Computed values

At the r2SCAN level, TiZr₃O₈ (Amm2, orthorhombic) shows a longest distance from O to its first shell of neighbours of 2.085 Å.

According to r2SCAN, CdCl2-type NiI₂ (R3̄m, rhombohedral) (remark: not the ground state) has a hole mass (harmonic mean over directions) of 0.829 m_e and a largest spin moment on one atom of 1.373 μB. Experiment gives it an ordered moment of 1.6 μB (for Ni, at 4.2 K).

At the PBE+D3(BJ) level, In₄Se₃S (R3m, rhombohedral) ((0001) in-plane biaxial strain of -1.6%) shows a volume of 28.0 Å³/atom.

At the PBE level, Cu₂CaBaO₄ (Amm2, orthorhombic) (under 4 GPa) shows a lattice constant a of 3.970 Å, a lattice constant b of 3.625 Å, a lattice constant c of 16.22 Å, a density of 5.242 g/cm³, a mean distance to the nearest neighbour of 2.049 Å and a shortest distance from Ca to its first shell of neighbours of 2.430 Å.

According to PBEsol, YScAl2N4 (Fmmm) has an electron effective mass of 0.37 m_e.

At the PET-OMat-S (machine-learned potential) level, GaInSc₂N₄ (P3m1, trigonal) (P3m1 chemical order, 10% hetero-pairs) shows a formation energy of -0.94 eV/atom.

At the WC level, ZrHfCr₂N₄ (Cmmm, orthorhombic) ((001) in-plane biaxial strain of -1.5%) shows a density of states within about 0.2 eV of the Fermi level of 0.351 states/eV per atom, a spin polarisation near the Fermi level of 13.44 % and a largest spin moment on one atom of 2.572 μB.

According to PBEsol, NaHP₂O₆ (R32, rhombohedral) (remark: doubtful) has a hole mass (harmonic mean over directions) of 2.231 m_e.